Calculated properties

- InNb2Ta2 [C2/m, no. 12]: r²SCAN computed energy gap 0.00 eV
- Ba2BrH3 [P-3m1, no. 164]: HSE computed energy gap 3.09 eV
- C6H6Cl2FeN2S2 [C2/c, no. 15]: r2SCAN+rVV10 computed energy gap 1.07 eV
- AlBaMgPt [R3m, no. 160]: r²SCAN computed energy gap 0.00 eV
- C16H16ClMnN2O3 [P21, no. 4]: HSE computed energy gap 3.04 eV
- CCsKN2 [Cm, no. 8]: HSE computed energy gap 3.97 eV
- Ag3UI2F6 [C2/m]: r2SCAN+U computed energy gap 2.05 eV
- FeLa2MnO6 [P-1, no. 2]: HSE computed energy gap 1.10 eV
- fergusonite-type O4SmTa: r²SCAN (remark: 4f levels left out) computed energy gap 4.63 eV [lab value: optical gap 3.68 eV (diffuse reflectance)]
- NiSe6Zr2 [C2/m, no. 12]: HSE computed energy gap 0.00 eV
- ClCuF3Rb2 [Aea2, no. 41]: r2SCAN+U computed energy gap 2.95 eV
- C14H20O3 [P-1, no. 2]: r2SCAN+rVV10 computed energy gap 4.62 eV
- C17H15NNiO5S [P-1, no. 2]: r2SCAN+rVV10 computed energy gap 1.90 eV
- Cu6La2Si3 [P-62m, no. 189]: HSE computed energy gap 0.00 eV
- AlLaO6Pt [P312, no. 149]: HSE computed energy gap 0.44 eV
- spinel Fe2MnO4 [Fd-3m, no. 227]: HSE computed energy gap 1.63 eV [lab value: Fe2MnO4 (Fd-3m): optical gap 1.5 eV (nanostructure, 6 nm, diffuse reflectance)]
- Cu2GePdS4 [I-42m, no. 121]: HSE computed energy gap 0.00 eV
- NaO8PuS2 [I-4, no. 82]: HSE computed energy gap 3.55 eV
- La2SiO4I2 [P-1]: HSE computed energy gap 4.56 eV
- NpO7Pa2 [R-3m, no. 166]: HSE computed energy gap 3.17 eV
- BaMg2Bi2 [Fddd]: HSE computed energy gap 0.76 eV
- NiPtGeO6 [P-31c]: HSE computed energy gap 0.00 eV
- CoS2V [Pnma, no. 62]: HSE computed energy gap 0.00 eV
- BaCu4Se4 [I4/m]: HSE computed energy gap 0.00 eV
- AgF8Na2Ru [Cmmm, no. 65]: HSE computed energy gap 1.39 eV
- Al3Gd2Ge4 [Cmce, no. 64]: r²SCAN computed energy gap 0.00 eV
- In2O6SnZn [R3, no. 146]: HSE computed energy gap 2.97 eV
- In2CrF5 [C2/m]: HSE computed energy gap 2.53 eV
- AgCl4Sb [C2/c, no. 15]: HSE computed energy gap 3.43 eV
- Sc2S3 [R-3c]: HSE computed energy gap 2.59 eV [lab value: Sc2S3 (Fddd): band gap 2.8 eV]
- AlCr2Se6Tl3 [C2/m, no. 12]: HSE computed energy gap 0.00 eV
- Cu2S [P43212]: HSE computed energy gap 1.74 eV [lab value: Cu2S (γ): band gap 1.26 eV (80 K, indirect, converted from CdS, transmission and reflection)]